Calculated properties

EAM (force field) predicts that a (1 1 1)-oriented surface of L12 PtFe3 [No. 221] (6.4 Å thick film) has a surface energy of 2.09 J/m2.
r²SCAN gives the (010) surface of TiNbO4 [Cmmm] (6.8 Å film) a density of states within about 0.2 eV of the Fermi level of 0.677 states/eV per atom.
LAK gives AuCo3 [No. 221] a density of states within about 0.4 eV of the Fermi level of 0.600 states/eV per atom, a spin polarisation near the Fermi level of -61.26 % and a largest spin moment on one atom of 2.029 μB.
RPBE+D3 predicts that an ultrathin sheet of GaS [No. 186] (N = 3 layers) has an ionization potential of 5.54 eV. In the lab, GaS (P63/mmc) shows an ionisation energy of 6.5 eV.
rev-vdW-DF2 predicts that an ultrathin sheet of MnInPCl [No. 160] (1-layer) (remark: doubtful) has a work function of 5.14 eV.
PET-OMat-S (machine-learned potential) gives a neutral arsenic vacancy in In3P2As [No. 156] (supercell size: 24 atoms, reference: pure elements) a formation energy of 2.08 eV.
GGA-PBE predicts that a (0 1 0)-oriented surface of SnCa2O4 [No. 55] (14.5 Å thick film) (remark: doubtful: it includes the strain energy of another functional's geometry) has a surface energy of 1.26 J/m2.
GGA-PBEsol predicts that a (0 0 1)-oriented surface of orthorhombic perovskite CeBaO3 [No. 62] (9.3 Å thick film) has a surface energy of 0.85 J/m2.
GGA-PBE predicts that a film, in (100) orientation, of ordered Sn0.5Si0.5O2 (roughly 9 angstroms thick, using the ordered phase's crystallographic axes, outermost oxygen atoms replaced by sulfur) has a mean distance to the nearest neighbour of 1.898 Å, a height between the outermost atoms of 9.975 Å and a distance from a replaced site to the nearest atom of the rest of the film of 2.087 Å.
GGA-PBEsol gives TiSiC2 [No. 186] an elastic constant C13 of 128.9 GPa, an elastic constant C33 of 246.0 GPa and an elastic constant C44 of 53.94 GPa.
PBE+D3(BJ) gives a sheet of InGaSeTe [Cm] (1 layer) a cleavage energy of 0.31 J/m2.
LDA gives NiCoFe [No. 12] (remark: doubtful) a magnetic moment of 1.10 μB/atom. Experiment gives Fe0.333Co0.333Ni0.333 (alloy, Fm-3m) a saturation moment per atom of 1.702 μB (5 K, SQUID magnetometry).
optB86b-vdW predicts that a (0 0 1)-oriented surface of CuSrO2 [No. 63] (8.0 Å thick film) (remark: doubtful: it includes the strain energy of another functional's geometry) has a surface energy of 0.97 J/m2.
PET-OMAD-S (machine-learned potential) predicts that a neutral tantalum vacancy in MoWTa [No. 107] (supercell size: 27 atoms, reference: pure elements) has a formation energy of 4.37 eV.
r²SCAN predicts that a neutral aluminum vacancy (site 2 of 3) in ordered Ga0.4Al0.6As [No. 8] (supercell size: 30 atoms, reference: pure elements) (remark: doubtful) has a formation energy of 4.35 eV.
r²SCAN gives a neutral Ge vacancy in SnGe2Si3N8 [C2] (28-atom cell) a calculated widest gap near the Fermi level of 1.195 eV and a calculated gap between filled and empty levels of 0.603 eV.
EAM (force field) predicts that a (11-20)-oriented surface of Cu2Au [No. 164] (6.8 Å thick film) has a surface energy of 1.61 J/m2.
HSE06@PBE predicts that a (0 1 0)-oriented surface of SrSO3 [No. 11] (13.1 Å thick film) has a calculated band gap of 5.43 eV.
optB88-vdW predicts that an ultrathin sheet of ReWSe4 [No. 8] (N = 3 layers) has a cleavage energy of 0.42 J/m2.
SevenNet-0 (machine-learned potential) gives C substituting for N (site 4 of 4) in ScAl5N6 [R3] (1 in 12) a substitution energy of 3.38 eV.
PW91+U gives a neutral titanium-on-tungsten antisite in TiWO4 [No. 30] (24-atom supercell) a density of states within about 0.4 eV of the Fermi level of 0.442 states/eV per atom.
GGA-PBE gives VSiC2 [P3m1] a lattice constant a of 3.127 Å, a lattice constant c of 10.42 Å, a density of 3.877 g/cm³, a mean distance to the nearest neighbour of 1.910 Å and a shortest distance between two atoms of 1.892 Å.
GGA-PBE gives CuSeS [Pmn21] a density of 5.269 g/cm³, a mean distance to the nearest neighbour of 2.287 Å, a lattice constant a of 3.705 Å, a lattice constant b of 4.908 Å, a lattice constant c of 6.052 Å and a mean distance from S to its nearest neighbour of 2.213 Å.
MACE-MPA-0 (machine-learned potential) predicts that Sn3STe2 [No. 164] has a formation energy of -0.33 eV/atom.
SevenNet-l3i5+D3(BJ) (machine-learned potential) gives beta-AlAgO2 a volume of 12.8 Å³/atom. Experiment gives AlAgO2 (Pna21) a volume of 12.73 Å³/atom (diffraction).
PET-OMAD-S (machine-learned potential) predicts that the (110) surface of Cs2LiCl3 [Cmcm] (8.4 Å film) has a surface energy of 0.18 J/m2.
GGA-PBE gives aluminum on the germanium site (site 2 of 3) in ordered Ge0.3Si0.7 [No. 160] (on 1 of 9 sublattice sites) a substitution energy of 0.73 eV.
PET-MAD-S 1.6 (machine-learned potential) predicts that a (1 0 0)-oriented surface of AlB2N2P [No. 44] (3.8 Å thick film) has a surface energy of 2.39 J/m2.
SevenNet-0 (machine-learned potential) predicts that a (0 1 0)-oriented surface of monoclinic YLiO2 (9.1 Å thick film) has a surface energy of 1.25 J/m2.
r²SCAN+rVV10 gives an ultrathin sheet of TaHfTe4 [No. 10] (N = 2 layers) a work function of 4.61 eV.
GGA-PBE predicts that L12 ScIn3 [Pm-3m] (remark: doubtful) has a density of states within about 0.2 eV of the Fermi level of 0.512 states/eV per atom and a mean Fermi velocity of 5.760 10⁵ m/s.
GGA-PBE predicts that a (1 1 0)-oriented surface of FeCo [No. 221] (9.9 Å thick film) has a density of states within about 0.2 eV of the Fermi level of 0.705 states/eV per atom, a spin polarisation near the Fermi level of -61.86 % and a largest spin moment on one atom of 2.764 μB.